Calculated properties

Zr<sub>6</sub>CN<sub>3</sub> [R3], uniaxial [0001] strain of +1.5% by DFT-LDA → average DOS within approximately ±0.2 eV of the Fermi level 0.629 states/eV per atom
CdHgSe<sub>2</sub> [P-4m2] by PBE+D3(BJ) → bulk elastic modulus 49 GPa
Co3Pd [Imm2], -3.6% biaxial strain in the (010) plane by GGA-PBEsol (remark: doubtful) → strain energy 50.92 meV/atom
TaO2Cl [P4/mmm] by GGA-PBE (remark: doubtful) → harmonic mean of the directional hole effective masses 1.866 m0
cubic perovskite strontium cobaltate [Pm-3m] by GGA-PBE → average DOS within approximately ±0.2 eV of the Fermi level 0.675 states/eV per atom, spin polarization P close to the Fermi level -74.97 %, highest spin magnetic moment among all atomic sites 1.786 μ_B [expt.: ordered moment = 2.5 μB (cubic perovskite, single crystal, for Co, high-pressure synthesis)]
Heusler Co2MnGa [Fm-3m] by MACE-MPA-0 (machine-learned potential) → bulk elastic modulus 171 GPa
Pb<sub>3</sub>HfTi<sub>2</sub>O<sub>9</sub> [P4mm] by GGA-PBEsol → theoretical VBM–CBM gap 1.57 eV
hexagonal diamond Si [P63/mmc] by r²SCAN → elastic Debye temperature θ<sub>D</sub> 652.8 K [expt.: Si (Fd-3m): Debye temperature = 645 K (compiled low-temperature limit)]
SnSi<sub>4</sub>C<sub>5</sub> [I-4m2], [100]–[001] shear strain: +1.8% by GFN1-xTB (tight binding) → m<sub>e</sub>* 0.44 m0
MnCoNi<sub>2</sub> [Pmmm] by GGA-PBEsol → volume per atom 10.7 Å³/atom
tin(II) oxide (SnO), nanosheet, biaxial in-plane strain ε = +4% by SevenNet-0 (machine-learned potential) → strain energy 23.71 meV/atom, mean in-plane 2D stress (positive = tensile) 2.330 N/m
InGa<sub>3</sub>As<sub>4</sub> [Cm], under biaxial strain of -0.8% in the (100) plane by GGA-PBE → strain energy 1.463 meV/atom, ⟨σ<sub>∥</sub>⟩ (tension positive) -1.107 GPa
titanium nickelide (TiNi) [P4/nmm], under biaxial strain of +3% in the (001) plane by PET-OMAD-S (machine-learned potential) → strain energy 14.72 meV/atom, ⟨σ<sub>∥</sub>⟩ (tension positive) 5.794 GPa
AgAuReCl<sub>6</sub> [R3] by rSCAN → net magnetic moment μ 0.33 Bohr magnetons per atom
alpha-germanium(II) telluride [R3m] by DFT-LDA → bulk elastic modulus 45 GPa [expt.: bulk modulus = 49.9 GPa]
HfGeSi<sub>4</sub>N<sub>8</sub> [R3m] by PET-MAD-S 1.6 (machine-learned potential) → formation energy per atom -0.91 eV atom⁻¹
Sr<sub>2</sub>NbZrO<sub>6</sub> [P4/mmm], 5 GPa by AM05 → average DOS within approximately ±0.2 eV of the Fermi level 0.201 states/eV per atom
TiSTe, nanosheet, -1.5% in-plane uniaxial strain perpendicular to the shortest lattice vector by revPBE → average DOS within approximately ±0.2 eV of the Fermi level 0.317 states/eV per atom, strain energy 1.637 meV/atom, 2D uniaxial stress σ (positive in tension) -0.857 N/m
zinc-blende ZnS [F-43m], +3% (001) biaxial strain, out-of-plane dimension fixed by GGA-PBE → mean nearest-neighbour (NN) spacing 2.401 Å, shortest bond length from S to its first coordination sphere 2.401 Å, longest S–neighbour distance in the first coordination sphere 2.401 Å
nevskite (BiSe) [P-3m1] by GFN1-xTB (tight binding) → single-crystal elastic constant C44 24.90 GPa, Poisson's ratio (Voigt–Reuss–Hill average) 0.353
InAlO<sub>3</sub> [P6<sub>3</sub>/mmc], 3 GPa by GW (G0W0 from PBEsol) → theoretical E<sub>g</sub>^dir 4.599 eV
cubic sodium metatantalate, [110]–[001] shear strain: +4.5% by WC → m<sub>e</sub>* 0.42 m0
SrLaGaO4 [I4mm] by HSE06@PBE → theoretical E<sub>g</sub>^dir 5.469 eV
LuTmIn<sub>2</sub> [Fm-3m] by r²SCAN → average DOS within approximately ±0.2 eV of the Fermi level 2.407 states/eV per atom, mean Fermi speed 1.601 10⁵ m/s, spin polarization P close to the Fermi level -76.58 %, highest spin magnetic moment among all atomic sites 1.477 μ_B
CrMn<sub>2</sub>GaN [P4<sub>2</sub>/mmc] by SevenNet-l3i5 (machine-learned potential) → volume per atom 11.0 Å³/atom
HfZrNb2O8 [C222] by SevenNet-0 (machine-learned potential) → formation energy per atom -2.92 eV atom⁻¹
strontiofluorite (strontium difluoride), under biaxial strain of +1.2% in the (110) plane by AM05 → strain energy 1.652 meV/atom, ⟨σ<sub>∥</sub>⟩ (tension positive) 1.369 GPa
SMoO<sub>6</sub> [P42<sub>1</sub>2] by CHGNet 0.3.0 (machine-learned potential) → volume per atom 14.9 Å³/atom [expt.: SMoO6 (C2/c): volume = 14.02 Å³/atom (diffraction)]
InAlBi2 [P-4m2], +2.4% biaxial strain in the (001) plane, other dimensions held by GGA-PBE → mean nearest-neighbour (NN) spacing 2.890 Å, shortest bond length from Bi to its first coordination sphere 2.858 Å, longest Bi–neighbour distance in the first coordination sphere 2.988 Å
MgZnO<sub>2</sub> [Pmn2<sub>1</sub>] by rigid-ion Morse (force field) → volume per atom 11.8 Å³/atom
PtSSe, nanosheet, biaxial in-plane strain ε = -2% by MS2 (remark: doubtful) → ionization potential (IP) 6.45 eV
InGaPAs [R3m], under biaxial strain of +0.5% in the (0001) plane by PET-OMat-S (machine-learned potential) → wavenumber of the lowest-lying optical phonon at the Brillouin zone centre (negative if imaginary) 53.78 cm^-1